Calculated properties

r2SCAN meta-GGA predicts that Ca2PbGe2 in P4/mbm has a volume of 25.5 Å³ per atom. r2SCAN meta-GGA predicts that Gd3CoGe2 in Pnma has a volume of 22.9 Å³ per atom. r2SCAN meta-GGA predicts that PtBi$_{2}$ in P31m has a volume of 26.8 Å³ per atom. Measurements on PtBi2 (Pa-3) find a volume of 25.08 Å³/atom (diffraction). r2SCAN meta-GGA gives Mo6GaGe in Pm-3 a volume of 15.0 Å³ per atom. r²SCAN+rVV10 predicts that MgTiPt$_{2}$ in P4/mmm has a volume of 15.3 Å³ per atom. r²SCAN+rVV10 gives Lu$_{6}$UO$_{12}$ in R-3 a volume of 13.2 Å³ per atom. r²SCAN+U gives Ni1 O6 Te1 Ti1 in #163 a volume of 10.9 Å³ per atom. r²SCAN+rVV10 gives NbV3O10 in P-4m2 a volume of 12.8 Å³ per atom.